| formula | functional | density ρ [g/cm^3] | avg. NN distance r$_{NN}$ [angstrom] | a [angstrom] | shortest Fe–X distance (X any atom) [angstrom] | observed |
|---|---|---|---|---|---|---|
| B2 FeSi | GGA-PBEsol | 6.836 | 2.366 | 2.732 | 2.366 | FeSi (P213): density 6.1 g/cm³; FeSi (Pm-3m): a = 2.77 Å (film, X-ray diffraction) |